Computed values

lithium niobate-type FeTiO₃, -0.5% biaxial strain in the (0001) plane by GGA-PBE -> largest local magnetic moment (spin contribution) 3.415 μB, strain energy 0.517 meV per atom, half-trace of the in-plane stress tensor (compression negative) -1.383 GPa [expt.: unstrained FeTiO3 (ilmenite, R-3): ordered moment = 4 μB (for Fe)]
K2NiF4-type MnSr₂O₄ by DFT-LDA (remark: not the ground state) -> largest local magnetic moment (spin contribution) 2.555 μB [expt.: ordered moment = 2.42 μB (K2NiF4 type, for Mn, along c, neutron diffraction)]
FeAgO₂ (Cmcm), +2% uniaxial strain along [100] by HSE03 -> largest local magnetic moment (spin contribution) 4.055 μB
HgMn₂Te₃ (I4̄m2), spins ferromagnetic by HSEsol -> largest local magnetic moment (spin contribution) 4.484 μB
V₈K₃O₁₇ (Cm) by PBE+U -> largest local magnetic moment (spin contribution) 1.810 μB
FeBi₂ScO₆ (R3), +2% biaxial strain in the (0001) plane by GGA-PBE -> largest local magnetic moment (spin contribution) 3.925 μB, strain energy 7.985 meV per atom, half-trace of the in-plane stress tensor (compression negative) 4.759 GPa
RbNiCl3 (P63/mmc), -3% biaxial strain in the (0001) plane by HSE -> largest local magnetic moment (spin contribution) 1.620 μB [expt.: unstrained RbNiCl3 (P63/mmc): ordered moment = 1.2 μB (for Ni, neutron diffraction)]
Cr₂F₅ (C2/c), spins alternating (110) planes by GGA-PBE -> largest local magnetic moment (spin contribution) 3.405 μB, energy difference ΔE relative to the ferromagnetically initialised solution -12.48 meV per Cr atom [expt.: Cr2F5 (C2/c): ordered moment = 3.59 μB (for Cr, the larger of two sites', assigned to Cr²⁺, at 2 K, by neutron diffraction, on a powder)]
Ni₄CdBaO₈ (Imm2) by r²SCAN -> largest local magnetic moment (spin contribution) 1.730 μB
AlFe₃O₆ (R3) by GGA-PBE -> largest local magnetic moment (spin contribution) 3.773 μB
Ni₂GeO₄ (Fd3̄m), -0.75% biaxial strain in the (001) plane by PBEsol0 -> largest local magnetic moment (spin contribution) 1.697 μB [expt.: unstrained Ni2GeO4 (spinel, Fd-3m): ordered moment = 2.2 μB (for Ni, neutron diffraction)]
Al₂CoO₄ (Fd3̄m), +1.2% biaxial strain in the (001) plane by GGA-PBE -> largest local magnetic moment (spin contribution) 2.673 μB [expt.: unstrained Al2CoO4 (spinel, Fd-3m): ordered moment = 2.4 μB (powder, for Co, 1.6 K, zero-field 59Co NMR with measured hyperfine coupling)]
Ag₆Eu₆As₁₇ (I4̄3m) by PBE+U -> largest local magnetic moment (spin contribution) 6.730 μB
EuBaSi₄As₄ (P4₂mc) by PBE+U -> largest local magnetic moment (spin contribution) 6.750 μB
CuVCl₂F (C2/m), at 1.5 GPa by HSE -> largest local magnetic moment (spin contribution) 2.637 μB
Gd3CeO4 (Amm2) by HSEsol -> largest local magnetic moment (spin contribution) 7.053 μB
Mn₂SrAs₂ (P3̄m1), -0.8% biaxial strain in the (0001) plane by BLYP -> largest local magnetic moment (spin contribution) 3.878 μB [expt.: unstrained Mn2SrAs2 (trigonal CaAl2Si2-type, P-3m1): ordered moment = 3.6 μB (for Mn, neutron diffraction)]
NiBrI, two-dimensional structure by WC -> largest local magnetic moment (spin contribution) 1.296 μB
Mn₃MgNa₂O₈ (R3̄m) by r²SCAN -> largest local magnetic moment (spin contribution) 2.980 μB
RbFeBr4 (P4/mmm) by GGA-PBEsol -> largest local magnetic moment (spin contribution) 3.503 μB
MnPS₃, two-dimensional structure by GGA-PBEsol (remark: not the ground state) -> largest local magnetic moment (spin contribution) 4.137 μB
Mn2PCl (R-3m) by r²SCAN -> largest local magnetic moment (spin contribution) 4.052 μB
SrEu₃F₄Br₄ (P4mm) by PBE+U -> largest local magnetic moment (spin contribution) 6.740 μB
SbFe₇O₁₂ (Cm) by PBE+U -> largest local magnetic moment (spin contribution) 4.280 μB
Ti₂Cl₃Br₃, two-dimensional structure, +2% biaxial strain in its plane by PBE+rVV10L -> largest local magnetic moment (spin contribution) 0.836 μB
CdMnSe2 (C2/m), +1% biaxial strain in the (010) plane, other dimensions held by GGA-PBEsol -> largest local magnetic moment (spin contribution) 4.167 μB, strain energy 1.994 meV per atom, half-trace of the in-plane stress tensor (compression negative) 1.630 GPa
Ni₂K₂CsF₉ (P6₃/mmc) by r²SCAN -> largest local magnetic moment (spin contribution) 1.010 μB
VOBr, two-dimensional structure by r²SCAN -> largest local magnetic moment (spin contribution) 1.883 μB
BiNiNa₂F₇ (Ima2) by PBE+U -> largest local magnetic moment (spin contribution) 1.830 μB
Sr2LaNi4O8 (Amm2) by r²SCAN -> largest local magnetic moment (spin contribution) 1.540 μB
Bi₂MnSe₄, two-dimensional structure by r²SCAN -> largest local magnetic moment (spin contribution) 4.332 μB
TaTiO₄ (I4̄m2) by HSE -> largest local magnetic moment (spin contribution) 0.642 μB